a scheelite NbLaO₄(001) slab (film 5.8 angstroms in thickness) was studied in optB88-vdW (remark: doubtful: it includes the strain energy of another functional's geometry), where its surface energy equals 0.93 J/m². A neutral vacancy on the Cl sublattice (site 1 of 2) in AlCl₃ [C2/m] (32-atom supercell at -1.5% equibiaxial strain parallel to (001), Al-rich growth conditions) was studied in MACE-MPA-0+D3(BJ) (machine-learned potential), where its defect formation energy equals 0.28 eV. Within PW91, an O atom occupying a N lattice site (site 4 of 5) in GaIn₂Sc₂N₅ [Cm] (1 of 15 replaced) (remark: doubtful: it includes the strain energy of another functional's geometry) is found to have a substitution energy of -1.73 eV. Within GGA-PBE, a Cd atom occupying a Li lattice site in LiNaN₂O₆ [R3̄] (1 of 4 replaced) is found to have a lattice constant a of 4.973 Å, a lattice constant c of 16.70 Å, a mean distance from the doped site to its 6 nearest neighbours of 2.348 Å and a change in volume per atom of 4.207 %. Within r²SCAN, a neutral vacancy on the Ge sublattice (site 2 of 2) in Ge₂PbC₃ [P3m1] (24 atoms per supercell) is found to have a density of states within about 0.4 eV of the Fermi level of 0.268 states/eV per atom. Measurements on bulk WP2 (Cmc21) find a band gap of 0 eV (a metal, no gap). an orthorhombic WP₂(010) slab (film 11.2 angstroms in thickness) was studied in RPBE, where its computed band gap equals 0.00 eV. Bi substituting for Se in CuRh2Se4 [I41/amd] (1 in 16) was studied in GGA-PBEsol, where its substitution energy equals 0.77 eV. The (10-10) surface of PbSnS2 [R-3m] (4.8 Å film) was studied in GGA-PBEsol, where its ionization potential equals 4.96 eV.